Computed values

a (101) superlattice of rutile TiO2 and HfO2, 1 and 1 cation planes in turn, stress-free, space group Pc, the ideal rutile cell's axes; PBEsol (remark: not checked against measurements); lattice parameter a 4.709 angstrom; unit cell parameter b 4.733 angstrom; unit-cell edge length c 3.087 angstrom; V/f.u. 34.40 Å3; maximum deviation from 90° of the angles between lattice vectors 0.4 °
wurtzite AlN with Zn on 16.7% of the cation sites and Hf on 16.7% of the cation sites, (0001) film at +3% biaxial strain, one quasi-random Al32Zn8Hf8N48 cell; r2SCAN+rVV10 (remark: not checked against measurements); lattice parameter a 3.310 angstrom; cell parameter c 4.899 angstrom
cubic hafnium nitride HfN (Fm-3m); r2SCAN; lattice parameter a 4.526 angstrom [measured: a = 4.525 Å]
scandium-doped AlN, rocksalt phase, doping level 12.5% of cation sites, no applied stress, one SQS realization with cell contents Al₄₂Sc₆N₄₈; LDA; lattice parameter a 4.076 angstrom